DFT results

When a Pd atom occupying a Cu lattice site (PdCu) in YCu4Ga8 in C2/m, monoclinic (1 out of 8) is calculated with HSE, the density of states within about 0.4 eV of the Fermi level is 0.238 states/eV per atom.
When the (110) surface of Rb3RhH6 in Fm-3m (9.1 Å film) is calculated with MS0, the ionization energy is 3.89 eV.
When Cu3VSSe3 in R3m, rhombohedral is calculated with GGA-PBEsol, the hole mass (harmonic mean over directions) is 0.535 m_e, the shear modulus (Hill average) is 25.04 GPa, the Young's modulus (Hill average) is 63.07 GPa, the elastic constant C11 is 77.13 GPa, the elastic constant C12 is 25.94 GPa and the elastic constant C13 is 29.52 GPa.
We ran r²SCAN on the (100) surface of CaCu2Zn2 in I4/mmm (6.2 Å film) and found that its surface energy is 1.01 J/m².
When Sr4Rh2Au2CN in I4/mmm is calculated with HSE, the formation energy is -0.53 eV per atom.
We ran GGA-PBEsol on Tl2Cu2GeTe4(110) in Fmm2, orthorhombic (8.3-Å-thick slab) and found that its surface energy is 0.23 J/m².
We ran SevenNet-0 (machine-learned potential) on ilmenite-type calcium metastannate and found that its volume is 13.9 Å³ per atom. In experiments on CaSnO3 (R-3), the volume is 13.29 Å³/atom (diffraction).
We ran HSEsol on Sn2Si6C7Ge in R3m and found that its density of states within about 0.4 eV of the Fermi level is 0.079 states/eV per atom.
We ran PBEsol+DMFT on Co4Pd8Ni3Pt in R3m, rhombohedral and found that its computed band gap is 0.00 eV.
We ran LDA on a Zr atom occupying a La lattice site (ZrLa) (next to 4 Ag, 6 La and 4 Zn) in La4AgZn3 in P4/mmm, tetragonal (1 out of 16) and found that its density of states within about 0.4 eV of the Fermi level is 0.943 states/eV per atom.
We ran vdW-DF2 on a thin (110)-oriented layer of Ba2SrZn (ca. 8 Å thick, outermost barium exchanged for calcium) and found that its density of states within about 0.2 eV of the Fermi level is 1.336 states/eV per atom.
When a neutral Mg antisite on the Sn site (MgSn) (5-fold site) in Sr2Mg4Sn3Bi in P-4m2, tetragonal (30-atom simulation cell, with respect to the elemental phases) is calculated with r²SCAN+SOC (remark: doubtful: it includes the strain energy of another functional's geometry), the formation energy is 2.45 eV.
We ran GGA-PBEsol on Zn substituting for Fe in Fe2TlSe2 in I4/mmm (1 in 10) (remark: doubtful: it relaxed to a cell whose proportions differ from the given one's by over 8%) and found that its substitution energy is -0.06 eV.
When a neutral In-on-Ga antisite (site 1 of 2) in InGaAlSb3 in Pm (48-atom cell) is calculated with r²SCAN, the mean outward shift of the defect site's first shell of neighbours is 0.132 Å and the largest shift of a host atom is 0.142 Å.
When Mg4In3 in Immm, orthorhombic is calculated with MGGAC, the computed band gap is 0.00 eV.
When Cd substituting for Al (site 3 of 3) in InGaAl2P4 in P-4m2 (1 in 8) is calculated with PET-OMAD-S+D3(BJ) (machine-learned potential), the substitution energy is 1.72 eV.